Computed values

SrHfP2 [R-3m] (at 1.5 GPa) was studied in DFT-PBEsol, where its N(E) within ~0.2 eV of EF equals 0.156 states/eV per atom and its average electron speed at the Fermi level equals 6.096 10⁵ m/s.
Within AM05, Co3NiSi4 [R3] (+2.4% strain applied along the [0001] axis) is found to have a N(E) within ~0.2 eV of EF of 0.408 states/eV per atom, a strain energy of 5.965 meV per atom and an applied uniaxial stress (σ > 0 for tension) of 7.383 GPa.
Within DFT (LDA), PbGePAs [R3m] is found to have a N(E) within ~0.2 eV of EF of 0.327 states/eV per atom and an average electron speed at the Fermi level of 9.086 10⁵ m/s.
Within DFT (LDA), ordered Sn0.5Ge0.5Se2 [P-3m1] (biaxial ε∥ = +1%, (0001) plane) is found to have a N(E) within ~0.2 eV of EF of 0.170 states/eV per atom.
δ′-LiAl3 [Pm-3m] was studied in DFT-PBE, where its N(E) within ~0.2 eV of EF equals 0.314 states/eV per atom and its average electron speed at the Fermi level equals 11.97 10⁵ m/s.
Within DFT-PBE, ordered Co2Hf0.5Zr0.5Si2 [C2/m] is found to have a N(E) within ~0.2 eV of EF of 0.497 states/eV per atom.
Within DFT-r2SCAN, NaCl-type SnSb is found to have a N(E) within ~0.2 eV of EF of 0.401 states/eV per atom, an average electron speed at the Fermi level of 14.10 10⁵ m/s, a Voigt–Reuss–Hill shear modulus of 30.49 GPa, a VRH Young's modulus of 77.70 GPa, an elastic stiffness constant C11 of 128.5 GPa and an elastic stiffness constant C12 of 21.82 GPa.
Within MS2, TaAlCSi [R3m] is found to have a N(E) within ~0.2 eV of EF of 0.261 states/eV per atom and an average electron speed at the Fermi level of 6.459 10⁵ m/s.
Within PW91, an isolated sheet of NiO (ε_biax = -1% in plane) is found to have a N(E) within ~0.2 eV of EF of 0.669 states/eV per atom, a spin polarisation near the Fermi level of -41.91 % and a largest single-site spin moment (m_max) of 0.895 Bohr magnetons.
Within DFT-PBEsol, HgInAl [F-43m] is found to have a N(E) within ~0.2 eV of EF of 0.341 states/eV per atom and an average electron speed at the Fermi level of 11.40 10⁵ m/s.
An isolated sheet of SbVSe4 (in-plane uniaxial ε = +1.6%, ⊥ shortest lattice translation) was studied in DFT-PBEsol, where its N(E) within ~0.2 eV of EF equals 0.472 states/eV per atom, its spin polarisation near the Fermi level equals 39.23 %, its largest single-site spin moment (m_max) equals 0.412 Bohr magnetons, its strain energy equals 1.009 meV per atom and its uniaxial stress (tension positive) equals 0.751 N/m.
hcp Ni [P63/mmc] was studied in DFT-PBEsol, where its N(E) within ~0.2 eV of EF equals 1.979 states/eV per atom, its spin polarisation near the Fermi level equals -82.97 % and its largest single-site spin moment (m_max) equals 0.697 Bohr magnetons. When Ni (Fm-3m) is measured, the ordered moment is 0.6 μB (for Ni, reduced to saturation at 0 K).
Within PBE+D3(BJ), GaAs [P63/mmc] is found to have a N(E) within ~0.2 eV of EF of 0.417 states/eV per atom, an average electron speed at the Fermi level of 8.799 10⁵ m/s and a relative energy vs. the sphalerite-type polymorph of 268.4 meV per atom.
MnFeGe4 [I422] (+1% biaxial strain in the (100) plane) was studied in DFT-PBEsol, where its N(E) within ~0.2 eV of EF equals 0.554 states/eV per atom, its spin polarisation near the Fermi level equals -24.97 %, its largest single-site spin moment (m_max) equals 1.371 Bohr magnetons, its strain energy equals 2.829 meV per atom and its ⟨σ∥⟩ (tension positive) equals 3.261 GPa.
Within DFT-r2SCAN, TiNbO4 [I-4m2] is found to have a N(E) within ~0.2 eV of EF of 0.405 states/eV per atom, a spin polarisation near the Fermi level of 75.72 %, a largest single-site spin moment (m_max) of 0.400 Bohr magnetons and a ΔE (vs. P-421m phase) of 24.24 meV per atom.
Au2C [P42/mnm] was studied in PBEsol+D3(BJ), where its N(E) within ~0.2 eV of EF equals 0.742 states/eV per atom.